Bi2Sb2S3Te3 (Cm), sheet, 1 layer
functional: PET-OMat-S+D3(BJ) (machine-learned potential)
cleavage energy: 0.34 J/m2

Ag6InSn (P4/mmm), neutral Sn interstitial, 32-atom cell, from the pure elements
functional: MACE-MPA-0 (machine-learned potential)
formation enthalpy: 2.18 eV

Janus SSeSn (P3m1, no. 156), ultrathin sheet, 4 layers
functional: PBE+D3(BJ)
cleavage energy: 0.37 J/m2

orthorhombic MnCoSi (Pnma)
functional: DFT (LDA)
density of states within about 0.4 eV of the Fermi energy: 0.816 states/eV per atom
spin polarization P close to the Fermi level: -14.09 %
highest spin moment of any atom: 2.649 μ_B
experiment: ordered moment 2.6 μB (for Mn, 4.2 K, neutron diffraction)

BN (P-6m2), sheet, 1 layer
functional: DFT (LDA)
harmonic mean of the directional hole effective masses: 0.625 m_0

HfTaTe4 (P2/m)
functional: r2SCAN+D3(BJ)
volume per atom: 28.5 Å³ per atom

rock-salt HfN (Fm-3m), neutral N interstitial, 32-atom cell, N-rich
functional: optB88-vdW
remark: doubtful: it includes the strain energy of another functional's geometry
formation enthalpy: 2.16 eV

BiSbSeTe2 (R3m)
functional: RPBE+D3
remark: without LO-TO splitting
highest phonon wavenumber at q = 0 (without LO–TO splitting): 163 cm^-1

K6O7Si2 (P21/c, no. 14), neutral O vacancy defect (Vac_{O}) (site 4 of 4), 30-atom cell
functional: DFT (r2SCAN)
average outward relaxation of the first-neighbor shell around the defect: -0.121 Å
largest atomic shift in the host crystal: 0.124 Å

AlGaO3 (R-3, no. 148)
functional: DFT (r2SCAN)
volume per atom: 9.1 Å³ per atom

Mg4CdO5 (Immm), (010) surface, 6.5 Å film
functional: DFT (LDA)
calculated direct band gap: 2.312 eV

RuAl2N3 (Pmmn)
functional: DFT (PBEsol)
unit-cell parameter a: 2.872 Å
b-axis lattice constant: 4.148 Å
unit-cell parameter c: 8.857 Å
density ρ: 6.202 g/cm³
average nearest-neighbour interatomic distance: 2.010 Å
shortest interatomic contact: 1.997 Å

Al4As3In2P3 (Cm, no. 8), neutral P-on-Al antisite (P_{Al}) (site 3 of 4), 36-atom cell
functional: HSE06@PBE
calculated largest energy gap near the Fermi level: 0.820 eV
calculated energy of the lowest unoccupied state relative to the highest occupied state: 0.649 eV

Ge3Mg8Si (Pm-3m, no. 221)
functional: PET-MAD-S 1.6 (machine-learned potential)
ΔHf: -0.32 eV/atom

(11-20) GaSe surface (P63/mmc, no. 194), 7.7 Å film
functional: AM05
ionization potential (IP): 4.85 eV
experiment: GaSe (phase not stated): ionisation energy 5.4 eV

bismuthinite (Bi2S3) (Pnma, no. 62), ultrathin sheet, 2 layers
functional: DFT (LDA)
average electron effective mass: 0.24 m_0

Mo3ReS6Se2 (Cm, no. 8), neutral Mo vacancy defect (Vac_{Mo}) (site 2 of 3), 24-atom cell
functional: DFT (LDA)
density of states within about 0.4 eV of the Fermi energy: 0.406 states/eV per atom

BiCl2CuS (Cmcm, no. 63), Zr atom occupying a Bi lattice site (Zr_{Bi}), 16.7% Zr
functional: PBE+D3(BJ)
remark: doubtful: the moment doesn't fit the electron count, so bands are partly filled on this k-mesh
calculated largest energy gap near the Fermi level: 0.553 eV
calculated energy of the lowest unoccupied state relative to the highest occupied state: 0.000 eV
experiment: undoped BiCl2CuS (Cmcm): band gap 1.44 eV (polycrystal, optical transmission)

Cd2MgO4Zn (Pm, no. 6), neutral Cd vacancy defect (Vac_{Cd}) (site 2 of 2), 32-atom cell
functional: DFT (PBE)
net spin magnetisation per cell: 2 μ_B
highest spin moment of any atom: 0.357 μ_B

rhombohedral As, neutral As self-interstitial (As_{i}), 32-atom cell, from the pure elements
functional: PET-OMAD-S (machine-learned potential)
remark: doubtful: it relaxed to a cell whose proportions differ from the given one's by over 8%
formation enthalpy: 2.79 eV

MgO5SiSn (Amm2, no. 38)
functional: DFT (r2SCAN)
average electron effective mass: 0.38 m_0

GeSc2Se2Te2 (R3m, no. 160), Cl atom occupying a Se lattice site (Cl_{Se}) (3-fold site), 1 in 8
functional: rVV10
substitution energy: -0.66 eV

ilmenite-type GeO3Zn (R-3, no. 148)
functional: DFT (r2SCAN)
remark: doubtful: it includes the strain energy of another functional's geometry
ΔHf: -1.74 eV/atom

rock-salt FNa (Fm3̄m), Na-site Co, 1-in-16 replacement
functional: DFT (PBEsol)
unit-cell parameter a: 4.615 Å
avg. dopant–NN distance (6 neighbors): 2.253 Å
volume change per atom: -1.098 %

(100) BiCuOTe surface (P4/nmm, no. 129), 6.0 Å film
functional: DFT (PBEsol)
average nearest-neighbour interatomic distance: 2.358 Å
geometric slab thickness excluding atomic radii: 4.460 Å
shortest interatomic contact: 2.155 Å

CdSSeZn (Pmm2, no. 25), neutral Zn vacancy defect (Vac_{Zn}), 32-atom cell, from the pure elements
functional: DFT (PBE)
formation enthalpy: 3.56 eV

GaInSe2 (P63mc, no. 186), ultrathin sheet, 2 layers
functional: PBE+D3(BJ)
calculated direct band gap: 1.161 eV

Zr2Ti2CrN5 (Immm), (010) surface, 8.7 Å film
functional: DFT (PBEsol)
density of states within about 0.2 eV of the Fermi energy: 0.375 states/eV per atom
spin polarization P close to the Fermi level: -15.14 %
highest spin moment of any atom: 2.633 μ_B

Ag2La (Imma, no. 74), Mg atom occupying an Ag lattice site (Mg_{Ag}), 1 in 16
functional: DFT (PBEsol)
density of states within about 0.4 eV of the Fermi energy: 0.793 states/eV per atom

MgHgTe2 (R3m)
functional: DFT (r2SCAN)
volume per atom: 34.6 Å³ per atom

CSi3 (R3m), (11-20) surface, 6.6 Å film
functional: DFT (PBE)
remark: doubtful: it includes the strain energy of another functional's geometry
γ_surf: 0.91 J/m2

HfS3SeZr (P3m1, no. 156), neutral S vacancy defect (Vac_{S}) (site 1 of 3), 24-atom cell
functional: r2SCAN+D3(BJ)
average outward relaxation of the first-neighbor shell around the defect: 0.080 Å
largest atomic shift in the host crystal: 0.080 Å